First-principles data

Calculations on TaWO4 in Cmmm with PBE yield an average volume per atom of 11.7 Å³ per atom.
With PBE, we obtain for In2AlSb3 in I-4m2 an average volume per atom of 34.3 Å³ per atom.
Calculations on the niobium tungsten molybdenum sulfide NbWMo2S8 in Imm2, orthorhombic ((010) biaxial strain, ε = +1%) with vdW-DF yield an average volume per atom of 20.5 Å³ per atom.
With PBE+U, we obtain for the vanadium chromium thallium oxide V2Cr2TlO10 in C2/m, monoclinic an average volume per atom of 13.9 Å³ per atom.
In experiments on TaPbSe2 (P-6m2), the volume is 23.96 Å³/atom (diffraction). With PET-MAD-S 1.6 (machine-learned potential), we obtain for TaPbSe2 in P-6m2 an average volume per atom of 24.8 Å³ per atom.
Calculations on the magnesium cadmium calcium selenide Mg2CdCaSe4 in Cm, monoclinic ((001) biaxial strain, ε = +2%) with PBEsol yield an average volume per atom of 29.0 Å³ per atom.
With Tersoff (force field), we obtain for ordered Ge0.75Si0.25 in R3m, rhombohedral an average volume per atom of 21.9 Å³ per atom.
Calculations on the zinc tin oxide ZnSnO2 in Pmm2, orthorhombic (at a pressure of 2 GPa) with PBE+D3(BJ) yield an average volume per atom of 15.3 Å³ per atom.
With LDA, we obtain for CSi3 in P3m1, trigonal an average volume per atom of 14.2 Å³ per atom.
With PET-MAD-S 1.6+D3(BJ) (machine-learned potential), we obtain for ordered AlP0.75As0.25 in Pm, monoclinic an average volume per atom of 20.8 Å³ per atom.
Calculations on HfZrVN3 in Imm2 (-2% biaxial strain in the (001) plane) with PBEsol yield an average volume per atom of 10.5 Å³ per atom.
Experimentally, CoSi2 (Fm-3m) at ambient pressure has a volume of 12.87 Å³/atom (diffraction). Calculations on fluorite-type CoSi2 (at a pressure of 3 GPa) with GFN1-xTB (tight binding) yield an average volume per atom of 13.5 Å³ per atom.
In experiments on La2O3 (Ia-3), the volume is 18.62 Å³/atom (diffraction). Calculations on hexagonal La2O3 in P-3m1 with PET-OMat-S (machine-learned potential) yield an average volume per atom of 16.6 Å³ per atom.
Measurements on unstrained NaH4N3C3O4 (P-1) find a volume of 9.97 Å³/atom (296 K, diffraction). With PET-MAD-S 1.6+D3(BJ) (machine-learned potential), we obtain for NaH4N3C3O4 in P-1, triclinic (uniaxial [001] strain of -2%) an average volume per atom of 9.5 Å³ per atom.
In experiments on Cu (Fm-3m) at ambient pressure, the volume is 11.60 Å³/atom (diffraction). Calculations on hcp Cu in P63/mmc (at 4.5 GPa) with PBEsol yield an average volume per atom of 11.2 Å³ per atom.
Calculations on GeBiSbSe4 in I-4m2, tetragonal with PBEsol yield an average volume per atom of 26.3 Å³ per atom.
Calculations on the barium titanium molybdenum oxide Ba2TiMoO6 in P4/mmm, tetragonal with PBE yield an average volume per atom of 13.2 Å³ per atom.
Calculations on the gallium aluminum arsenide Ga2AlAs3 in I-4m2, tetragonal with PBE yield an average volume per atom of 23.9 Å³ per atom.
With PET-OMat-S (machine-learned potential), we obtain for ordered Ta0.5Nb0.5Co2 in P-6m2, hexagonal ((0001) biaxial strain, ε = +2%) an average volume per atom of 13.0 Å³ per atom.
Calculations on ordered AlTe0.5S0.5 in Fmmm, orthorhombic (at a pressure of 2 GPa) with r2SCAN yield an average volume per atom of 24.0 Å³ per atom.
In experiments on LuMg (Pm-3m), the volume is 25.89 Å³/atom (diffraction). With vdW-DF-cx, we obtain for CsCl-type LuMg an average volume per atom of 25.0 Å³ per atom.
Calculations on the scandium gallium oxide ScGaO3 in R3c, rhombohedral with PBE yield an average volume per atom of 11.0 Å³ per atom.
Calculations on intermetallic Pt2AuAg in P2/m, monoclinic ((001) biaxial strain, ε = +0.75%) with EAM (force field) yield an average volume per atom of 15.7 Å³ per atom.
With r2SCAN, we obtain for GeBi2S2Te2 in Imm2, orthorhombic an average volume per atom of 30.6 Å³ per atom.
Calculations on BaSrZr2O6 in Pmm2 (-1.5% uniaxial strain along [010]) with PBEsol yield an average volume per atom of 14.3 Å³ per atom.
With MACE-MPA-0+D3(BJ) (machine-learned potential), we obtain for Ga4AlAs5 in I-4m2 an average volume per atom of 22.8 Å³ per atom.
With PBEsol, we obtain for the indium gallium aluminum arsenide InGa2Al2As5 in Cm, monoclinic (uniaxial [010] strain of +2%) an average volume per atom of 24.6 Å³ per atom.
Calculations on ScAgO3 in Pm-3m with MACE-MPA-0 (machine-learned potential) yield an average volume per atom of 12.9 Å³ per atom.
Calculations on intermetallic CoPt2Ni in Cmmm, orthorhombic ((010) biaxial strain, ε = +2%) with EAM (force field) yield an average volume per atom of 12.8 Å³ per atom.
With SCAN, we obtain for SnSi5C2Ge4 in Cm, monoclinic (uniaxial [100] strain of +0.8%) an average volume per atom of 18.2 Å³ per atom.
As measured, unstrained Na2CoGeO4 (Pc) has a volume of 13.38 Å³/atom (diffraction). Calculations on Na2CoGeO4 in Pmn21, orthorhombic ((100) biaxial strain, ε = +1%) with PBEsol yield an average volume per atom of 13.4 Å³ per atom.
With SevenNet-0 (machine-learned potential), we obtain for the gallium cadmium tin oxide Ga2Cd3SnO8 in Cm, monoclinic an average volume per atom of 13.3 Å³ per atom.